Simulation summary

Ni5Sb2 (#12) by GGA-PBE → calculated band gap 0.0 eV
MgCuAs (P4/nmm) by HSE → calculated band gap 0.2 eV
Ca2Sc2S5 (#63) by r2SCAN+rVV10 → calculated band gap 1.5 eV
CaGe2F6 (#58) by GGA-PBE → calculated band gap 4.8 eV
Sr5Ta4O15 (#165) by r2SCANh → calculated band gap 4.8 eV [lab value: Sr5Ta4O15 (P-3m1): band gap = 4.75 eV (powder)]
FeAlF6 (#148) by r2SCAN+U → calculated band gap 4.2 eV
Ca2PdH4 (#44) by HSE → calculated band gap 1.2 eV
NaGaBr2Cl2 (#63) by DD-r2SCANH with spin-orbit coupling → calculated band gap 7.0 eV